First-principles data

compound	symmetry	system	method	remark	result	measured
Nb2TaMo	Fm-3m	-	HSE	-	computed band-gap energy 0.00 eV	-
V6SnPb	#200	-	GGA-PBEsol	-	density of states within about 0.2 eV of the Fermi energy 1.597 states/eV per atom; C11 210.2 GPa; C12 153.8 GPa; C44 -7.52 GPa	-
Hg2ZnSb2	#156	+1% biaxial strain in the (0001) plane	WC	-	computed band-gap energy 0.00 eV	-
CdZr2Mo	P4/mmm	-	PET-MAD-S 1.6 (machine-learned potential)	-	volume per atom 20.4 Å3/atom	-
O3-CoO2	-	-	PBEsol+DMFT	-	largest paramagnetic-state d-shell local moment at long times 0.657 μB; largest instantaneous d-shell moment m_inst 1.559 μB; quasiparticle mass enhancement 1.906	-
PbI2	#62	-	GGA-PBEsol	-	volume per atom 37.1 Å3/atom	PbI2 (R-3m): volume 41.84 Å³/atom (diffraction)
NbCo2Sb	Fm-3m	-	DFT-LDA	-	density of states within about 0.2 eV of the Fermi energy 1.313 states/eV per atom; ⟨vF⟩ 2.111 10⁵ m/s; maximum atom-resolved spin moment 0.000 μB	-
Au2GaSn2	#36	-	MACE-MPA-0 (machine-learned potential)	without LO-TO splitting	highest Γ-point phonon frequency 175 cm⁻¹	-
VAg5	#10	at 3 GPa	PBEsol+DMFT	-	largest paramagnetic-state d-shell local moment at long times 3.484 μB; largest instantaneous d-shell moment m_inst 3.621 μB	-
Co6Pt2FeNi	Amm2	-	EAM (force field)	-	lowest Γ-point phonon frequency excluding acoustic modes (imaginary reported as negative) 40.56 cm⁻¹	-
Cs3RhF6	R-3	-	PET-MAD-S 1.6 (machine-learned potential)	-	Debye temperature from elastic wave velocities 167.0 K	-
PtIr2Ge4	R-3m	-	r²SCAN	-	formation energy per atom -0.29 eV atom⁻¹	-
SiP	R3m	-	r2SCAN+D3(BJ)+SOC	-	computed band-gap energy 0.45 eV	SiP (Cmc21): band gap 1.71 eV
PbMn4Se2Te3	I-4m2	-	r²SCAN	-	computed band-gap energy 0.49 eV	-
SnSi3O6	R-3	-	MACE-MPA-0 (machine-learned potential)	doubtful: it includes the strain energy of another functional's geometry	energy difference ΔE with respect to the R3 arrangement having 46% dissimilar-atom pairs 45.58 meV per atom	-
ZrCdAl2	P4/mmm	on the lattice of ZrGaAl2	HSEsol+SOC	-	computed band-gap energy 0.00 eV	-
Fe2Pd3Ni3	#6	-0.75% biaxial strain in the (001) plane	PET-OMat-S (machine-learned potential)	-	volume per atom 12.7 Å3/atom	-
W2CoAg	#25	-	r²SCAN	-	maximum first-shell bond length around silver 2.869 Å	-
Au7Pb	#225	-	r²SCAN	-	K0 125 GPa	-
coesite (SiO2)	-	-2.4% uniaxial strain along [001], other dimensions held	r²SCAN	-	average electron effective mass 0.47 m₀	SiO2 (amorphous): electron mass 0.5 m_e (film, tunnelling effective mass, thermally grown thin oxide, Fowler-Nordheim tunnelling)
Nb3Ru4In	R-3m	-	HSE12s	-	computed band-gap energy 0.00 eV	-
In2ScAlO6	#12	-	SevenNet-0+D3(BJ) (machine-learned potential)	-	Voigt–Reuss–Hill shear modulus 79.93 GPa; Hill Young's modulus EH 207.9 GPa; Poisson's ratio (Hill) 0.300; polycrystalline longitudinal elastic wave velocity vl 6.893 km s⁻¹; polycrystalline transverse sound velocity 3.683 km s⁻¹; Debye temperature from elastic wave velocities 547.4 K	-
Li2BaCrO4	#121	spins up-up-down-down	GGA-PBEsol	-	computed band-gap energy 0.93 eV	-
CrO2	#160	-	HSE	-	computed band-gap energy 0.61 eV	-
CeCuHf2N4	#63	+0.8% biaxial strain in the (001) plane	HSE	-	computed band-gap energy 0.00 eV	-
HgCoC4N4Se4	#82	-	HSE	-	computed band-gap energy 3.08 eV	-
GaAl4N2P3	#160	+1.6% biaxial strain in the (10-10) plane	GGA-PBEsol	-	volume per atom 16.6 Å3/atom	-
LaIrFeB2	#119	-	HISS	-	density of states within about 0.2 eV of the Fermi energy 0.159 states/eV per atom	-
Sr2LuO3F	#129	-	DFT-LDA	doubtful: it includes the strain energy of another functional's geometry	formation energy per atom -3.53 eV atom⁻¹	-
Ti4MoGeSi2	Imm2	-1.2% biaxial strain in the (001) plane	r²SCAN	-	density of states within about 0.2 eV of the Fermi energy 0.591 states/eV per atom; energy difference ΔE with respect to the unstrained lattice 2.458 meV per atom; average in-plane stress (tensile positive) -2.283 GPa	-
USi3	#221	-	rVV10	-	volume per atom 16.6 Å3/atom	volume 16.36 Å³/atom (diffraction)
cubic KCdF3	#221	-	G0W0+BSE	-	ground-state direct-exciton binding energy 1.509 eV; energy of the lowest optically active exciton 6.614 eV; strong optical absorption onset E_onset at 10 μm⁻¹ 6.383 eV; R at 589 nm 3.799 %; real refractive index (589 nm) 1.484	KCdF3 (Pnma): refractive index 1.46 (at 589 nm)